First-principles data

PET-MAD-S 1.6 (machine-learned potential) run on trigonal TiTa5Al2C4 (space group P3m1, trigonal) finished: Voigt–Reuss–Hill shear modulus = 110.7 GPa, VRH Young's modulus = 271.5 GPa, single-crystal elastic constant C11 = 292.3 GPa, single-crystal elastic constant C12 = 88.11 GPa, single-crystal elastic constant C13 = 120.4 GPa, single-crystal elastic constant C33 = 248.1 GPa
PET-OMAD-S (machine-learned potential) run on Tl6NbAsSe8 (space group P-43m), -1% biaxial strain in the (001) plane finished: volume = 29 Å^3/atom
DFT (PBE) run on L11 PtPd (space group R-3m) finished: volume = 15 Å^3/atom
DFT (PBE) run on SiSn (space group F-43m) finished: ΔHf = 0.1 eV per atom
TPSS run on trigonal TiHfCN (space group P3m1, trigonal) finished: electronic density of states near the Fermi level (within about 0.2 eV) = 0.574 states/eV per atom, mean magnitude of the group velocity on the Fermi surface = 3.164 10⁵ m/s
PBE+U run on triclinic copper(II) orthovanadate (space group P-1, triclinic) finished: computed band gap on the k-point mesh, which may exceed the true gap (0 if below 0.1 eV) = 0.48 eV
MACE-MPA-0 (machine-learned potential) run on tetragonal La2ScAlO6 (space group I4/m, tetragonal), (001) plane strained biaxially by +1.6% finished: volume = 12 Å^3/atom
DFT (PBEsol) run on alpha-ThSi2-type lanthanum disilicide finished: lattice parameter a = 4.278 angstrom, c = 13.79 angstrom, density = 5.135 g/cc, mean nearest-neighbour distance = 2.604 angstrom; vs experiment: a = 4.281, c = 13.75 Å (diffraction), density = 5 g/cm³ (tetragonal, ThSi2 type)
DFT (PBE) run on hexagonal lithium bismuthide (space group P6_3/mmc, hexagonal), -1.6% uniaxial deformation along [0001] (remark: without LO-TO splitting) finished: highest optical phonon frequency at Γ = 414 1/cm
DFT (PBEsol) run on tetragonal Sr2HfZrO6 (space group P4/mmm, tetragonal) finished: computed band gap = 3.4 eV
DFT (PBEsol) run on monoclinic LaYCo4Au4As4 (space group Pm, monoclinic), -1% uniaxial deformation along [100] finished: electronic density of states near the Fermi level (within about 0.4 eV) = 0.767 states/eV per atom, near-EF spin polarization = -13.52 %, maximum site-projected spin moment = 0.439 μB, strain energy = 0.554 meV atom⁻¹, longitudinal stress in uniaxial tension (+) or compression (−) = -1.073 GPa
DFT (PBEsol) run on monoclinic TaNbO5 (space group P2/m, monoclinic) finished: lattice parameter a = 6.194 angstrom, cell parameter along the b axis = 3.783 angstrom, c = 7.330 angstrom, density = 6.842 g/cc, mean nearest-neighbour distance = 1.950 angstrom, lattice angle β of the conventional cell = 90.36 deg
DFT (r2SCAN) run on monoclinic ZrWSi4 (space group P2, monoclinic) finished: ΔHf = -0.4 eV per atom
DFT (LDA) run on In2MnFeO6 (space group P-6m2), +3.38% shear strain between [0001] and [1-100] finished: net magnetic moment μ = 0.9 Bohr magnetons per atom
DFT (PBE) run on tetragonal SrPbTi2O6 (space group P4/mmm, tetragonal) (remark: doubtful) finished: me* = 0.65 m₀
DFT (LDA) run on rhombohedral MgZnGe2O6 (space group R3, rhombohedral), +2.4% strain along [11-20], no Poisson relaxation finished: me* = 0.26 m₀
LDA (VWN) run on trigonal HgGeBi2 (space group P3m1, trigonal) finished: electronic density of states near the Fermi level (within about 0.2 eV) = 0.492 states/eV per atom, mean magnitude of the group velocity on the Fermi surface = 4.335 10⁵ m/s
DFT (PBE) run on tetragonal La2VCrO6 (space group P4/mmm, tetragonal) finished: volume = 12 Å^3/atom
DFT (PBE) run on InGaSSe, 2D form, isotropic in-plane strain of +0.5% (remark: doubtful) finished: electron affinity = 4.8 eV
r²SCAN+rVV10 run on tetragonal Ru2PtNi (space group P4/mmm, tetragonal), +1.2% uniaxial deformation along [100] finished: electronic density of states near the Fermi level (within about 0.2 eV) = 1.540 states/eV per atom, mean magnitude of the group velocity on the Fermi surface = 3.272 10⁵ m/s
MACE-MPA-0 (machine-learned potential) run on monoclinic ordered TiSi0.75Ge0.25 (space group P2/m, monoclinic) (remark: doubtful; without LO-TO splitting) finished: highest optical phonon frequency at Γ = 370 1/cm
PET-MAD-S 1.6 (machine-learned potential) run on MgAl3B8 (space group Pmmm) (remark: without LO-TO splitting) finished: highest optical phonon frequency at Γ = 886 1/cm
DFT (PBE) run on HoNiPb (space group Pnma) finished: lattice parameter a = 7.150 angstrom, cell parameter along the b axis = 4.545 angstrom, c = 7.805 angstrom
AM05 run on gamma-cobalt orthosilicate finished: electronic density of states near the Fermi level (within about 0.4 eV) = 0.568 states/eV per atom, near-EF spin polarization = -97.00 %, maximum site-projected spin moment = 2.570 μB; vs experiment: Co2SiO4 (Pnma): ordered moment = 3.35 μB (single crystal, for Co, 2.5 K, Co2 (4c) site, neutron diffraction)
DFT (LDA) run on hexagonal silicon carbide (space group P-6m2, hexagonal), +2% uniaxial deformation along [1-100] finished: volume = 13 Å^3/atom; vs experiment: unstrained SiC (R3m): volume = 10.36 Å³/atom (diffraction)
DFT (PBEsol) run on tetragonal Ga3AsSb2 (space group I-4m2, tetragonal), constrained to the In3AsSb2 lattice finished: mean nearest-neighbour distance = 2.745 angstrom, ⟨d⟩ from the Ga site to its 4 NNs = 2.763 angstrom
PBE+U run on orthorhombic GdFeAl (space group Amm2, orthorhombic) finished: lattice parameter a = 8.785 angstrom, cell parameter along the b axis = 5.464 angstrom, c = 9.315 angstrom
DFT (PBE) run on trigonal LiSrLaHf3O9 (space group P3m1, trigonal) finished: lattice parameter a = 5.822 angstrom, c = 7.274 angstrom, density = 7.101 g/cc, mean nearest-neighbour distance = 2.112 angstrom
DFT (PBEsol) run on isoferroplatinum (Pt3Fe) (remark: not the ground state) finished: electronic density of states near the Fermi level (within about 0.2 eV) = 1.128 states/eV per atom, mean magnitude of the group velocity on the Fermi surface = 3.184 10⁵ m/s, near-EF spin polarization = -37.39 %, Voigt–Reuss–Hill shear modulus = 91.11 GPa, VRH Young's modulus = 244.3 GPa, single-crystal elastic constant C11 = 342.2 GPa
PET-OMAD-S (machine-learned potential) run on trigonal GaAlNAs (space group P3m1, trigonal), (0001) plane strained biaxially by -3% finished: volume = 15 Å^3/atom
LDA (VWN) run on hexagonal PbGe (space group P6_3mc, hexagonal), (11-20) plane strained biaxially by -0.75% finished: electronic density of states near the Fermi level (within about 0.2 eV) = 0.182 states/eV per atom, mean magnitude of the group velocity on the Fermi surface = 4.863 10⁵ m/s
DFT (PBE) run on Mo2GaC MAX phase (space group P6_3/mmc, hexagonal) finished: electronic density of states near the Fermi level (within about 0.2 eV) = 0.588 states/eV per atom